Computed values

With DFT (r2SCAN), we obtain for ZrTiMn2Co2 (Imm2) (1 + 1 superlattice) (remark: doubtful: it relaxed to a cell whose proportions differ from the given one's by over 8%) a mean atomic volume of 14 A^3/atom. Calculations on Sc2Ag2Cu2InGa (#115) (SL with (m, n) = (2, 2)) with hybrid DFT (HSE06) yield a mean atomic volume of 17 A^3/atom. Calculations on NaLiTi2S4 (#10) (SL with (m, n) = (1, 1)) with SevenNet-l3i5 (machine-learned potential) yield a mean atomic volume of 17 A^3/atom. With DFT (r2SCAN), we obtain for MnZnMo2O8 (P-1) (2 + 2 superlattice) a mean atomic volume of 11 A^3/atom. Calculations on Sr2CaMgCd2Sb2As2 (Cm) with DFT-PBEsol yield a mean atomic volume of 27 A^3/atom. Calculations on Pd2Al (I4/mcm) with HSE12s yield a mean atomic volume of 15 A^3/atom. Calculations on TaAuCoCd (#119) with DFT-PBEsol yield a mean atomic volume of 16 A^3/atom. With DFT (r2SCAN), we obtain for Mg2Cd2Hg2S4TeSe (Cm) (2 + 2 superlattice) a mean atomic volume of 27 A^3/atom. Calculations on ZrTa2N (#129) with DFT (r2SCAN) yield a mean atomic volume of 15 A^3/atom. When InNbO4 (P2/c) is measured, the volume is 11.96 Å³/atom (diffraction). With SevenNet-0 (machine-learned potential), we obtain for indium niobate (InNbO4) (#18) a mean atomic volume of 13 A^3/atom. With DFT-PBEsol, we obtain for ScInAl2Sb4 (#156) (SL with (m, n) = (1, 1)) a mean atomic volume of 28 A^3/atom. Experiment gives Pd2Si (P-62m) a volume of 13.94 Å³/atom (diffraction). With DFT-PBEsol, we obtain for palladium silicide (Pd2Si) (#225) a mean atomic volume of 15 A^3/atom. With MACE-MPA-0 (machine-learned potential), we obtain for Hf8VMo (#11) (SL with (m, n) = (2, 2)) a mean atomic volume of 21 A^3/atom. Calculations on antifluorite dimagnesium carbide with hybrid DFT (HSE06) yield a mean atomic volume of 13 A^3/atom. With HISS, we obtain for Mo2RuPtSi2 (Pmc21) (1 + 1 superlattice) a mean atomic volume of 14 A^3/atom. Calculations on CsRbZn2SbP (#164) (SL with (m, n) = (2, 2)) with DFT (r2SCAN) yield a mean atomic volume of 31 A^3/atom. Calculations on HfTiFe8Zn2 (P-4m2) (2 + 2 superlattice) with SevenNet-l3i5 (machine-learned potential) yield a mean atomic volume of 13 A^3/atom. With DFT (r2SCAN), we obtain for Ti2Ru3Sb2 (#160) a mean atomic volume of 17 A^3/atom. With DFT-PBEsol, we obtain for In8BiSb (#164) (SL with (m, n) = (2, 2)) (remark: doubtful: differences from other cells or methods may come from unequal k-meshes, smearings or other settings) a mean atomic volume of 27 A^3/atom. With DFT-PBEsol, we obtain for Hf2CuPd (#11) (SL with (m, n) = (2, 2)) a mean atomic volume of 17 A^3/atom. With DFT-PBEsol, we obtain for ScRuGa (#74) a mean atomic volume of 16 A^3/atom. With DFT-PBEsol, we obtain for Co3Al (#225) a mean atomic volume of 11 A^3/atom. With DFT (r2SCAN), we obtain for Rh2AlGa (#166) (SL with (m, n) = (2, 2)) a mean atomic volume of 13 A^3/atom. With DFT (r2SCAN), we obtain for Hf3Zr3MnInBi (#174) (SL with (m, n) = (1, 1)) a mean atomic volume of 21 A^3/atom. Calculations on BaSnN2 (I-42d) with DFT (r2SCAN) yield a mean atomic volume of 19 A^3/atom. Experimentally, CuInS2 (I-42d) has a volume of 21.22 Å³/atom (diffraction). With hybrid DFT (HSE06), we obtain for CuAu-type copper indium sulfide a mean atomic volume of 22 A^3/atom. Calculations on Ni6SnSb (P-3m1) (2 + 2 superlattice) with DFT-PBEsol yield a mean atomic volume of 12 A^3/atom. With rev-vdW-DF2, we obtain for NbVTe4 (#164) (SL with (m, n) = (4, 4)) a mean atomic volume of 26 A^3/atom. Calculations on GeSc2S2Te2 (#44) with DFT (r2SCAN) yield a mean atomic volume of 25 A^3/atom. Calculations on Ta4W2TiAl (#123) (SL with (m, n) = (1, 1)) with DFT-PBEsol yield a mean atomic volume of 17 A^3/atom. Calculations on VSnO4 (#65) (SL with (m, n) = (1, 1)) with MACE-MPA-0 (machine-learned potential) yield a mean atomic volume of 11 A^3/atom. Calculations on CsCu2Cl2I (P21/m) with SevenNet-l3i5 (machine-learned potential) (remark: doubtful: it relaxed to a cell whose proportions differ from the given one's by over 8%) yield a mean atomic volume of 31 A^3/atom.